InGaSb2 (space group P3m1) was studied in LDA (remark: doubtful), where its Hill-averaged shear modulus G_H equals 25.87 GPa, its E_VRH equals 66.14 GPa, its elastic stiffness c11 equals 85.31 GPa, its elastic stiffness c12 equals 34.18 GPa, its elastic stiffness c13 equals 25.87 GPa and its elastic stiffness c33 equals 105.4 GPa.

scandium nitride (space group P6₃/mmc) (starting from the NiAs-type structure) was studied in MACE-MPA-0 (machine-learned potential), where its Hill-averaged shear modulus G_H equals 111.2 GPa, its E_VRH equals 277.7 GPa, its ΔE relative to the B1 phase equals 347.7 meV/atom, its Hill-averaged Poisson ratio equals 0.249, its longitudinal acoustic velocity (polycrystalline average) equals 9.026 km/s and its S-wave velocity of the polycrystalline material equals 5.219 km/s.

Within GGA-PBE, Ag2CdGeSe4 (space group I-42m) is found to have a Hill-averaged shear modulus G_H of 14.57 GPa, an E_VRH of 39.58 GPa, an elastic stiffness c11 of 58.08 GPa, an elastic stiffness c12 of 40.74 GPa, an elastic stiffness c13 of 40.58 GPa and an elastic stiffness c33 of 59.18 GPa.

Within GGA-PBEsol, stannite copper zinc germanium selenide is found to have a Hill-averaged shear modulus G_H of 28.58 GPa, an E_VRH of 75.44 GPa, an elastic stiffness c11 of 93.40 GPa, an elastic stiffness c12 of 57.19 GPa, an elastic stiffness c13 of 58.36 GPa and an elastic stiffness c33 of 93.08 GPa.

zinc-blende GaAs (space group F-43m) was studied in LDA, where its Hill-averaged shear modulus G_H equals 45.89 GPa, its E_VRH equals 113.9 GPa, its elastic stiffness c11 equals 116.1 GPa, its elastic stiffness c12 equals 51.98 GPa and its elastic stiffness c44 equals 58.34 GPa. Measurements on it find a shear modulus of 46.6 GPa, a Young's modulus of 116 GPa, a C11 of 122.1 GPa (zincblende), a C12 of 53.8 GPa (zinc blende, 300 K) and a C44 of 59.4 GPa (zinc blende, 300 K).

Within PET-OMat-S (machine-learned potential), CHf₄N₂ (space group I4̄m2) is found to have a Hill-averaged shear modulus G_H of 132.1 GPa, an E_VRH of 329.9 GPa, an elastic stiffness c11 of 415.5 GPa, an elastic stiffness c12 of 125.6 GPa, an elastic stiffness c13 of 113.3 GPa and an elastic stiffness c33 of 430.6 GPa.

Within EAM (force field), PdPt4Ni3 (space group P4mm) is found to have a Hill-averaged shear modulus G_H of 62.81 GPa, an E_VRH of 172.2 GPa, an elastic stiffness c11 of 291.0 GPa, an elastic stiffness c12 of 196.7 GPa, an elastic stiffness c13 of 196.7 GPa and an elastic stiffness c33 of 246.2 GPa.

MgYAuPb (space group F-43m) was studied in PET-OMat-S (machine-learned potential), where its Hill-averaged shear modulus G_H equals 16.80 GPa, its E_VRH equals 46.48 GPa, its elastic stiffness c11 equals 90.08 GPa, its elastic stiffness c12 equals 54.60 GPa, its elastic stiffness c44 equals 16.20 GPa and its Hill-averaged Poisson ratio equals 0.383.

Within PET-OMat-S (machine-learned potential), AuMn (space group Pm-3m) (remark: not the ground state) is found to have a Hill-averaged shear modulus G_H of 27.67 GPa, an E_VRH of 76.27 GPa, an elastic stiffness c11 of 113.0 GPa, an elastic stiffness c12 of 100.2 GPa, an elastic stiffness c44 of 64.69 GPa and a Hill-averaged Poisson ratio of 0.378.

IrNb₂O₈W (space group Cmm2) was studied in PET-OMat-S (machine-learned potential), where its Hill-averaged shear modulus G_H equals 82.09 GPa and its E_VRH equals 218.8 GPa.

Within GGA-PBEsol, Zn4TeO7 (space group F-43m) is found to have a Hill-averaged shear modulus G_H of 30.89 GPa, an E_VRH of 86.09 GPa, an elastic stiffness c11 of 154.2 GPa, an elastic stiffness c12 of 125.0 GPa, an elastic stiffness c44 of 50.73 GPa and a Hill-averaged Poisson ratio of 0.394.

Within MACE-MPA-0 (machine-learned potential), In2GaAlO6 (space group R3) is found to have a Hill-averaged shear modulus G_H of 81.32 GPa, an E_VRH of 210.1 GPa, an elastic stiffness c11 of 320.3 GPa, an elastic stiffness c12 of 146.1 GPa, an elastic stiffness c13 of 91.98 GPa and an elastic stiffness c33 of 241.4 GPa.

Within GGA-PBE, YScGaN3 (space group P3m1) is found to have a Hill-averaged shear modulus G_H of 62.18 GPa, an E_VRH of 167.2 GPa, an elastic stiffness c11 of 321.2 GPa, an elastic stiffness c12 of 131.5 GPa and an elastic stiffness c13 of 86.75 GPa.

silver was studied in GFN1-xTB (tight binding), where its Hill-averaged shear modulus G_H equals 21.96 GPa, its E_VRH equals 61.86 GPa, its elastic stiffness c11 equals 130.5 GPa, its elastic stiffness c12 equals 103.2 GPa and its elastic stiffness c44 equals 30.20 GPa. When it is measured, the shear modulus is 30.3 GPa (293 K, isotropic aggregate), the Young's modulus is 76 GPa (fcc), the C11 is 124 GPa (single crystal, 300 K), the C12 is 93.4 GPa (single crystal, 293 K) and the C44 is 44 GPa (fcc, single crystal).

Within PET-OMat-S (machine-learned potential), Cd₅S₃Se₃Zn (space group P3m1) is found to have a Hill-averaged shear modulus G_H of 16.57 GPa, an E_VRH of 44.74 GPa, an elastic stiffness c11 of 69.82 GPa, an elastic stiffness c12 of 39.50 GPa, an elastic stiffness c13 of 35.44 GPa and an elastic stiffness c33 of 87.57 GPa.

MnN (space group Fm-3m) was studied in MACE-MPA-0 (machine-learned potential) (remark: not the ground state), where its Hill-averaged shear modulus G_H equals 68.07 GPa, its E_VRH equals 165.8 GPa, its elastic stiffness c11 equals 176.6 GPa, its elastic stiffness c12 equals 58.57 GPa, its elastic stiffness c44 equals 74.89 GPa and its Hill-averaged Poisson ratio equals 0.218.

Within MACE-MPA-0 (machine-learned potential), Fe₄Pt (space group I4/mmm) is found to have a Hill-averaged shear modulus G_H of 68.87 GPa, an E_VRH of 184.2 GPa, a Hill-averaged Poisson ratio of 0.337, a longitudinal acoustic velocity (polycrystalline average) of 5.081 km/s, a S-wave velocity of the polycrystalline material of 2.519 km/s and a Debye temperature Θ_D from the average sound velocity of 359.8 K.

AgTaS3 (space group R3c) was studied in PET-OMAD-S+D3(BJ) (machine-learned potential), where its Hill-averaged shear modulus G_H equals 13.38 GPa, its E_VRH equals 38.39 GPa, its elastic stiffness c11 equals 122.8 GPa, its elastic stiffness c12 equals 106.0 GPa, its elastic stiffness c13 equals 78.74 GPa and its elastic stiffness c33 equals 117.0 GPa.

Within PBEsol+D3, Cd₂HgSeTe₂ (space group I4̄m2) is found to have a Hill-averaged shear modulus G_H of 12.68 GPa, an E_VRH of 35.13 GPa, an elastic stiffness c11 of 71.67 GPa, an elastic stiffness c12 of 36.02 GPa, an elastic stiffness c13 of 46.54 GPa and an elastic stiffness c33 of 58.74 GPa.

Hg₂Mg₅SeTe₆ (space group Imm2) was studied in PET-MAD-S 1.6+D3(BJ) (machine-learned potential), where its Hill-averaged shear modulus G_H equals 13.57 GPa, its E_VRH equals 36.54 GPa, its Hill-averaged Poisson ratio equals 0.346, its longitudinal acoustic velocity (polycrystalline average) equals 3.397 km/s, its S-wave velocity of the polycrystalline material equals 1.648 km/s and its Debye temperature Θ_D from the average sound velocity equals 172.9 K.

Be₂Cd₄S₃Se₃ (space group P3m1) was studied in MACE-MPA-0 (machine-learned potential), where its Hill-averaged shear modulus G_H equals 17.28 GPa, its E_VRH equals 46.94 GPa, its elastic stiffness c11 equals 70.55 GPa, its elastic stiffness c12 equals 45.42 GPa, its elastic stiffness c13 equals 37.90 GPa and its elastic stiffness c33 equals 121.4 GPa.

C₂SiTi (space group P3m1) was studied in MACE-MPA-0+D3(BJ) (machine-learned potential), where its Hill-averaged shear modulus G_H equals 68.96 GPa, its E_VRH equals 183.6 GPa, its elastic stiffness c11 equals 323.0 GPa, its elastic stiffness c12 equals 148.7 GPa, its elastic stiffness c13 equals 105.2 GPa and its elastic stiffness c33 equals 282.2 GPa.

Within SevenNet-l3i5 (machine-learned potential), Pb2TiSnO6 (space group P4/mmm) is found to have a Hill-averaged shear modulus G_H of 80.81 GPa, an E_VRH of 206.7 GPa, an elastic stiffness c11 of 269.2 GPa, an elastic stiffness c12 of 106.1 GPa, an elastic stiffness c13 of 98.69 GPa and an elastic stiffness c33 of 258.1 GPa.

Within GGA-PBE, Br₃KSr (space group P4/mbm) (in the unit cell of KSrCl₃) is found to have a Hill-averaged shear modulus G_H of 7.77 GPa, an E_VRH of 21.70 GPa, an elastic stiffness c11 of 40.70 GPa, an elastic stiffness c12 of 38.24 GPa and an elastic stiffness c13 of 16.22 GPa.

TiW₄ (space group C2/m) was studied in PET-OMat-S (machine-learned potential), where its Hill-averaged shear modulus G_H equals 89.94 GPa, its E_VRH equals 241.0 GPa, its Hill-averaged Poisson ratio equals 0.340, its longitudinal acoustic velocity (polycrystalline average) equals 4.790 km/s, its S-wave velocity of the polycrystalline material equals 2.360 km/s and its Debye temperature Θ_D from the average sound velocity equals 312.4 K.

Ge₃Sn (space group P4̄m2) was studied in PET-OMAD-S (machine-learned potential), where its Hill-averaged shear modulus G_H equals 28.57 GPa, its E_VRH equals 73.05 GPa, its elastic stiffness c11 equals 97.78 GPa, its elastic stiffness c12 equals 25.17 GPa, its elastic stiffness c13 equals 41.73 GPa and its elastic stiffness c33 equals 81.62 GPa.

BaO₂SSn (space group P4/mmm) was studied in MACE-MPA-0 (machine-learned potential), where its Hill-averaged shear modulus G_H equals 47.79 GPa, its E_VRH equals 117.3 GPa, its elastic stiffness c11 equals 156.6 GPa, its elastic stiffness c12 equals 77.91 GPa, its elastic stiffness c13 equals 26.89 GPa and its elastic stiffness c33 equals 102.1 GPa.

CdSTe₃Zn₃ (space group Pm) was studied in PET-OMat-S (machine-learned potential), where its Hill-averaged shear modulus G_H equals 20.79 GPa and its E_VRH equals 53.91 GPa.

Within PET-OMat-S (machine-learned potential), K₆MnO₄ (space group P6₃mc) is found to have a Hill-averaged shear modulus G_H of 15.94 GPa, an E_VRH of 40.70 GPa, an elastic stiffness c11 of 50.79 GPa, an elastic stiffness c12 of 20.65 GPa, an elastic stiffness c13 of 16.84 GPa and an elastic stiffness c33 of 64.14 GPa.

AsSbSe₂Te (space group R3m) was studied in PBE+D3(BJ), where its Hill-averaged shear modulus G_H equals 28.39 GPa, its E_VRH equals 70.17 GPa, its elastic stiffness c11 equals 96.05 GPa, its elastic stiffness c12 equals 28.18 GPa and its elastic stiffness c13 equals 28.64 GPa.

Within MACE-MPA-0+D3(BJ) (machine-learned potential), GeO₈Si₃ (space group P2/m) (in the unit cell of SnSi₃O₈) is found to have a Hill-averaged shear modulus G_H of 160.3 GPa, an E_VRH of 375.8 GPa, a Hill-averaged Poisson ratio of 0.172, a longitudinal acoustic velocity (polycrystalline average) of 9.597 km/s, a S-wave velocity of the polycrystalline material of 6.041 km/s and a Debye temperature Θ_D from the average sound velocity of 952.7 K.

GeHfO₈Si₂ (space group C2) was studied in MACE-MPA-0+D3(BJ) (machine-learned potential), where its Hill-averaged shear modulus G_H equals 19.43 GPa, its E_VRH equals 41.80 GPa, its Hill-averaged Poisson ratio equals 0.075, its longitudinal acoustic velocity (polycrystalline average) equals 3.351 km/s, its S-wave velocity of the polycrystalline material equals 2.271 km/s and its Debye temperature Θ_D from the average sound velocity equals 292.8 K.